Calculated properties

PBEsol+DMFT run on Li₂NbF₆ (lithium niobium fluoride) (No. 162) finished: largest lasting moment of a d shell in the paramagnet = 0.938 μB, largest instantaneous moment of a d shell = 1.327 μB
r2SCAN meta-GGA run on HfSn₃O₈ (hafnium tin oxide) (No. 3), N at the O position (site 4 of 4), site fraction 1/16 finished: lattice constant a = 4.785 Å, lattice constant b = 5.780 Å, lattice constant c = 5.255 Å, mean distance from the doped site to its 3 nearest neighbours = 2.116 Å, change in volume per atom = 1.114 %
r2SCAN meta-GGA run on Pd₃Te₂ (palladium telluride) (No. 63), (110) surface plane, d_slab = 14.8 Å finished: work function = 4.74 eV
r2SCAN meta-GGA run on Hf-Co-Ni compound Hf₂CoNi₆ (No. 12), (001) surface plane, d_slab = 17.8 Å finished: surface energy = 2.40 J/m2
DFT (PBEsol) run on orthorhombic EuI₂ (No. 61), (010) surface plane, d_slab = 14.8 Å finished: net moment = 2.33 μB/atom
TM run on Ru-Cu-Al compound Ru₃CuAl₆ (No. 38) finished: density of states within about 0.2 eV of the Fermi level = 0.348 states/eV per atom
HSE06 hybrid DFT run on IrBiS (P213) finished: density = 12.38 g/cm³, mean distance to the nearest neighbour = 2.503 Å, lattice constant a = 6.149 Å, mean distance from S to its 4 nearest neighbours = 2.490 Å; vs measured: density 12.41 g/cm³ (pyrite type, 298 K, ordered, X-ray density), a = 6.14 Å (single crystal, single-crystal X-ray diffraction)
DFT-LDA run on MgLi3 (Pm-3m), Al substituting for Li, 1 in 24 finished: density of states within about 0.4 eV of the Fermi level = 0.408 states/eV per atom
PBEsol+SOC run on CoGeTe (No. 61), neutral Ge-site vacancy, 24 atoms/cell (remark: doubtful: the moment doesn't fit the electron count, so bands are partly filled on this k-mesh) finished: net spin moment of the cell = 1.693 μB, largest spin moment on one atom = 0.743 μB, largest orbital moment on one atom, in size = 0.057 μB
r2SCAN meta-GGA run on BaAuZn₂Ge (barium gold zinc germanide) (No. 107) finished: density of states within about 0.4 eV of the Fermi level = 0.360 states/eV per atom
AM05 run on Fe-Pd-Al compound FePdAl₂ (No. 123), (110) surface plane, d_slab = 6.2 Å finished: net moment = 0.38 μB/atom
r2SCAN meta-GGA run on Al₂Se₅ (aluminum selenide) (No. 12), atomically thin sheet, 2-layer slab finished: mean electron mass = 0.29 m_e